{"formula": "FeNi₃", "sg": "Fm3̄m", "xc": "MACE-MPA-0 (machine-learned potential)", "volume [Å³/atom]": 11.2, "measured": "FeNi3 (Pm-3m): volume 11.14 Å³/atom (diffraction)"}
{"formula": "FePbRu₂", "sg": "Fm3̄m", "xc": "GGA-PBEsol", "formation energy [eV/atom]": 0.41}
{"formula": "H₄O₅Zn₃", "sg": "P3̄m1", "xc": "MACE-MPA-0+D3(BJ) (machine-learned potential)", "volume [Å³/atom]": 8.6}
{"formula": "half-Heusler NiSiTi", "xc": "HSE", "calculated band gap [eV]": 1.04}
{"formula": "MnCr2CoGe2", "sg": "P3m1", "xc": "GGA-PBEsol", "remark": "not the ground state", "density [g/cm³]": 8.383, "mean distance to the nearest neighbour [Å]": 2.440, "lattice constant a [Å]": 4.065, "lattice constant c [Å]": 5.027, "mean distance from the Cr site to its 14 nearest neighbours [Å]": 2.666}
{"formula": "Ag2SeP", "sg": "R-3m", "case": "at 7.5 GPa", "xc": "PET-OMAD-S (machine-learned potential)", "remark": "doubtful: it relaxed to a cell whose proportions differ from the given one's by over 8%", "volume [Å³/atom]": 17.1}
{"formula": "In2PAs", "sg": "P3m1", "xc": "B3PW91", "calculated smallest direct gap [eV]": 0.798}
{"formula": "ordered AlP₀.₅As₀.₅", "sg": "R3m", "xc": "r²SCAN", "remark": "without LO-TO splitting", "highest zone-center phonon [cm-1]": 421}
{"formula": "CCdSSi", "sg": "P3m1", "xc": "HSE", "calculated band gap [eV]": 1.54}
{"formula": "cubic ReO3", "sg": "Pm-3m", "case": "at 15 GPa", "xc": "GGA-PBEsol", "remark": "doubtful", "density of states within about 0.2 eV of the Fermi level [states/eV per atom]": 0.207}
{"formula": "MnFeGe2", "sg": "P6/mmm", "case": "+0.5% biaxial strain in the (0001) plane", "xc": "LDA", "density of states within about 0.4 eV of the Fermi level [states/eV per atom]": 0.939, "spin polarisation near the Fermi level [%]": -13.75, "largest spin moment on one atom [μB]": 1.398, "energy relative to the unstrained cell [meV/atom]": 0.882, "mean in-plane stress, positive in tension [GPa]": 1.943}
{"formula": "BaSrZr2O6", "sg": "P4/mmm", "xc": "CHGNet 0.3.0 (machine-learned potential)", "volume [Å³/atom]": 15.1}
{"formula": "AgInNa₂O₂", "sg": "I4mm", "xc": "r2SCAN+D4", "volume [Å³/atom]": 16.8}
{"formula": "Ir₅Sn₇", "sg": "I4mm", "case": "-3% biaxial strain in the (001) plane", "xc": "GGA-PBE", "volume [Å³/atom]": 19.8}
{"formula": "RhCu2Al", "sg": "P4/mmm", "xc": "revTPSS", "formation energy [eV/atom]": -0.43}
{"formula": "AlGe₂S₅Sb", "case": "2D sheet, +1.6% biaxial strain in its plane", "xc": "PW91", "calculated smallest direct gap [eV]": 0.781}
{"formula": "GeSc₂Te₄", "case": "2D sheet, -1.2% biaxial strain in its plane", "xc": "LDA", "remark": "doubtful", "work function [eV]": 5.16}
{"formula": "ordered Sn₀.₅Ge₀.₅SSe", "case": "2D sheet", "xc": "GGA-PBEsol", "remark": "doubtful", "electron affinity [eV]": 5.39}
{"formula": "Re2SSe3", "sg": "P3m1", "case": "on the lattice of W2SSe3", "xc": "PBE+rVV10L", "calculated band gap [eV]": 0.00}
{"formula": "Na3PS2Se2", "sg": "Fmm2", "xc": "HSE03", "calculated smallest direct gap [eV]": 2.361}
{"formula": "CsBr", "sg": "Pm-3m", "case": "on the lattice of CsCl", "xc": "SevenNet-0 (machine-learned potential)", "bulk modulus [GPa]": 24, "measured": "unstrained CsBr (cubic, Pm-3m): bulk modulus 16 GPa (polycrystal, 293 K)"}
{"formula": "O₉Pb₃SnTi₂", "sg": "Pm", "xc": "GGA-PBE", "lattice constant a [Å]": 6.247, "lattice constant b [Å]": 3.863, "lattice constant c [Å]": 9.144, "density [g/cm³]": 7.419, "mean distance to the nearest neighbour [Å]": 2.026, "β of the conventional cell [°]": 96.22}
{"formula": "CoPt", "sg": "P6₃/mmc", "xc": "GGA-PBEsol", "density of states within about 0.2 eV of the Fermi level [states/eV per atom]": 1.026, "mean Fermi velocity [10⁵ m/s]": 3.596, "spin polarisation near the Fermi level [%]": -64.81, "largest spin moment on one atom [μB]": 1.878, "measured": "CoPt (CuAuI type, P4/mmm): ordered moment 1.6 μB (for Co, atomically ordered)"}
{"formula": "Cd₆SSeTe₄", "sg": "P3", "case": "+1.2% uniaxial strain along [1-100]", "xc": "GLLB-SC", "calculated smallest direct gap [eV]": 0.999}